Compound & Symmetry & Case & experiment & Method & Remark & Result \\
\hline
V2SiSb3 & P-4m2, no. 115 & on the lattice of Ti2SiSb3 & - & DFT (r2SCAN) & - & resistivity at 300 K 85.7 μΩ cm \\
YAlF6 & Fm-3m & -1.5% biaxial strain in the (001) plane & - & DFT (r2SCAN) & - & static permittivity 5.1 \\
PdRhIn2 & Fm-3m, no. 225 & on the lattice of PdNiIn2 & - & PBEsol+DMFT & - & largest lasting moment of a d shell in the paramagnet 0.075 μB; largest instantaneous moment of a d shell 1.098 μB; mass enhancement of the quasiparticles 1.065 \\
CoAg5 & Cmmm, no. 65 & - & - & DFT (r2SCAN) & not the ground state & energy of formation 0.18 eV per atom \\
TiPtGe & P63/mmc, no. 194 & - & - & r²SCAN+D3(BJ)+SOC & - & calculated band gap 0.00 eV \\
Rb2CrCl4 & I4/mmm & - & - & vdW-DF-cx & - & net moment 0.57 μB per atom \\
ReRh2 & Immm, no. 71 & - & - & r²SCAN-L & - & density of states within about 0.2 eV of the Fermi level 0.922 states/eV per atom; mean Fermi velocity 4.435 10⁵ m/s \\
lanthanum vanadate & I41/a, no. 88 & started as C2/c & LaVO4 (P21/c): highest zone-centre phonon 882 cm⁻¹ (single crystal, polarized Raman) & DFT (PBEsol) & without LO-TO splitting & top optical phonon 833 cm⁻¹ \\
Ba3SrSn2Te6 & Cm, no. 8 & - & - & DFT (r2SCAN) & - & calculated band gap 1.69 eV \\
LuCuSnS3 & P21/m, no. 11 & - & - & hybrid DFT (HSE06) & - & mean electron mass 0.49 electron masses \\
Cs3RbTe2 & P-4m2, no. 115 & +1.5% biaxial strain in the (001) plane, other dimensions held & - & PET-OMat-S (machine-learned potential) & without LO-TO splitting & top optical phonon 71 cm⁻¹ \\
Ba2Al2O5 & I-42m & - & - & DFT (PBEsol) & - & mean electron mass 0.53 electron masses \\
Li2InRhO4 & P2/m, no. 10 & - & - & hybrid DFT (HSE06) & - & calculated band gap 3.25 eV \\
LiTi2As3 & P-4m2, no. 115 & - & - & DFT-LDA & - & density of states within about 0.2 eV of the Fermi level 0.503 states/eV per atom \\
In2GaAlSe4 & C2 & - & - & DFT (r2SCAN) & - & lattice constant a 9.880 Å; lattice constant b 8.676 Å; lattice constant c 7.195 Å; density 4.751 g/cm³; mean distance to the nearest neighbour 2.599 Å; β of the conventional cell 133.3 ° \\
InGa2P3 & C222, no. 21 & - & - & r²SCAN+rVV10+SOC & - & calculated band gap 1.54 eV \\